Computed values

With r²SCAN, we obtain for Hf2GeN4 (I-42d) (+2.4% uniaxial strain along [001], other dimensions held) a minimum optical phonon frequency ω_min at the Γ point (imaginary modes negative) of 75.54 cm^-1, a mean clamped-ion dielectric constant of 6.783, a static refractive index n(0) averaged over directions of 2.604 and a Δn (n_e − n_o) of 0.113. Calculations on CaMg₆La (P6̄m2) with PET-OMat-S (machine-learned potential) yield a minimum optical phonon frequency ω_min at the Γ point (imaginary modes negative) of 65.88 cm^-1. With r²SCAN, we obtain for MgAlIn₂ (I4̄m2) ((001)-plane biaxial strain: +3%) a minimum optical phonon frequency ω_min at the Γ point (imaginary modes negative) of 87.30 cm^-1. Calculations on WMoSiGe₃ (Cm) with MACE-MPA-0 (machine-learned potential) yield a minimum optical phonon frequency ω_min at the Γ point (imaginary modes negative) of 122.6 cm^-1. Calculations on Sc3InO (Pm-3m) with r²SCAN yield a minimum optical phonon frequency ω_min at the Γ point (imaginary modes negative) of 152.7 cm^-1. With r²SCAN, we obtain for InAl₃P₃As (Pm) a minimum optical phonon frequency ω_min at the Γ point (imaginary modes negative) of 66.32 cm^-1. Calculations on TiZr₃S₅Se₃ (P3m1) with r2SCAN+rVV10 yield a minimum optical phonon frequency ω_min at the Γ point (imaginary modes negative) of 14.83 cm^-1. With EAM (force field), we obtain for α-titanium ((101̄0)-plane biaxial strain: +2.4%) a minimum optical phonon frequency ω_min at the Γ point (imaginary modes negative) of 129.1 cm^-1. Calculations on Co₄FeRu₃ (Im3̄m) with HSE yield a minimum optical phonon frequency ω_min at the Γ point (imaginary modes negative) of 139.1 cm^-1. Calculations on B₄PBiSb₂ (R3m) with GGA-PBEsol yield a minimum optical phonon frequency ω_min at the Γ point (imaginary modes negative) of 64.07 cm^-1. With GGA-PBEsol, we obtain for BaCuZn₂ (R3̄m) a minimum optical phonon frequency ω_min at the Γ point (imaginary modes negative) of 55.59 cm^-1. With r²SCAN, we obtain for Ga₃NPSb (P3m1) (+0.75% shear deformation between [0001] and [112̄0]) a minimum optical phonon frequency ω_min at the Γ point (imaginary modes negative) of 49.63 cm^-1. Calculations on Sc₂AlN₃ (C2/m) (+2.25% shear deformation between [010] and [100]) with GGA-PBEsol yield a minimum optical phonon frequency ω_min at the Γ point (imaginary modes negative) of 140.7 cm^-1. With PET-MAD-S 1.6 (machine-learned potential), we obtain for KTlLi₄Nb₂S₈ (Pm) a minimum optical phonon frequency ω_min at the Γ point (imaginary modes negative) of 11.72 cm^-1. With GGA-PBEsol, we obtain for Hf₄CN₂ (I4/mmm) a minimum optical phonon frequency ω_min at the Γ point (imaginary modes negative) of 128.8 cm^-1, a ρ_ab (phonon-limited, 300 K) of 33.09 μΩ-cm, an e-ph resistivity at room temperature (I ∥ c) of 29.58 μΩ-cm, a total EPC strength λ of 0.623 and an electron mean free path at room temperature of 3.932 nm. Calculations on cadmium carbodiimide (R3̄m) (uniaxial ε_[112̄0] = +1.5%, ε_⊥ = 0) with GGA-PBEsol yield a minimum optical phonon frequency ω_min at the Γ point (imaginary modes negative) of 177.2 cm^-1, a mean clamped-ion dielectric constant of 4.606 and a static refractive index n(0) averaged over directions of 2.146. With r²SCAN, we obtain for InSbV₂O₈ (P2) a minimum optical phonon frequency ω_min at the Γ point (imaginary modes negative) of 10.25 cm^-1. With GGA-PBEsol, we obtain for BaPtTe (P6̄m2) a minimum optical phonon frequency ω_min at the Γ point (imaginary modes negative) of 43.95 cm^-1. Calculations on MnFe₅ (F4̄3m) (at p = 5 GPa) with HSE (remark: doubtful: the run may have ended in a false, metastable or unconverged electronic or spin state) yield a minimum optical phonon frequency ω_min at the Γ point (imaginary modes negative) of -128.8 cm^-1. Measurements on ZnP2 (P41212) find a thermal conductivity of 14 W/(m K) (single crystal, 300 K). Calculations on zinc diphosphide (I4₁22) with GGA-PBEsol yield a minimum optical phonon frequency ω_min at the Γ point (imaginary modes negative) of 94.65 cm^-1, an orientation-averaged phonon thermal conductivity at room temperature of 8.010 W/(m K), a phonon thermal conductivity perpendicular to the c-axis at room temperature of 6.693 W/(m K), a κ_L along the c axis at room temperature of 10.64 W/(m K) and a κ_l,avg (300 K, no isotope scattering) of 8.226 W/(m K). With PET-OMat-S (machine-learned potential), we obtain for PtPd₂ (Cmcm) (uniaxial ε_[001] = -4.5%, ε_⊥ = 0) a minimum optical phonon frequency ω_min at the Γ point (imaginary modes negative) of 100.5 cm^-1. With r2SCAN+D3(BJ)-ATM, we obtain for Li₅AgH₄At₂ (C222) a minimum optical phonon frequency ω_min at the Γ point (imaginary modes negative) of -163.8 cm^-1, a mean clamped-ion dielectric constant of 5.063 and a static refractive index n(0) averaged over directions of 2.250. With SevenNet-0 (machine-learned potential), we obtain for Lu₃GaN (Pm3̄m) a minimum optical phonon frequency ω_min at the Γ point (imaginary modes negative) of 49.37 cm^-1. Calculations on YSc₂Rh₃ (P4/mmm) with GGA-PBEsol yield a minimum optical phonon frequency ω_min at the Γ point (imaginary modes negative) of 81.71 cm^-1, a ρ_ab (phonon-limited, 300 K) of 5.206 μΩ-cm, an e-ph resistivity at room temperature (I ∥ c) of 6.388 μΩ-cm, a total EPC strength λ of 0.096 and an electron mean free path at room temperature of 28.72 nm.